Calculated properties

With HSE06@PBE, we obtain for 3C-silicon carbide(110) (space group F-43m) (20.1 Å slab, dangling bonds saturated with H) a theoretical energy gap of 2.47 eV. In the lab, bulk SiC (β (cubic, diamond-type), F-43m) shows a band gap of 2.2 eV.
With HSE06@PBE, we obtain for K2AgBi (space group Cmcm) a theoretical energy gap of 1.17 eV.
Calculations on the (100) surface of SnO2 (space group I4/m) (16.2 Å film) with PBE yield a theoretical energy gap of 0.64 eV. When bulk SnO2 (P42/mnm) is measured, the band gap is 3.5 eV (approximate).
Calculations on monoclinic zirconia with HSE06@PBE yield a theoretical energy gap of 5.55 eV. In the lab, it shows a band gap of 5.5 eV.
With HSE06+D3(BJ), we obtain for the (001) surface of rutile MgF2 (space group P42/mnm) (7.6 Å film) a theoretical energy gap of 7.95 eV. Experimentally, bulk MgF2 (P42/mnm) has a band gap of 12.0 eV.
With r2SCAN, we obtain for trigonal MgCdTe2(11-20) (space group P3m1) (d_slab = 4.6 Å) a theoretical energy gap of 3.06 eV.
With HSE06@PBE, we obtain for trigonal PbBrI (space group P3m1) a theoretical energy gap of 3.08 eV.
With PBEsol, we obtain for orthorhombic Au3Ag2(001) (space group Immm) (d_slab = 21.5 Å) a theoretical energy gap of 0.00 eV.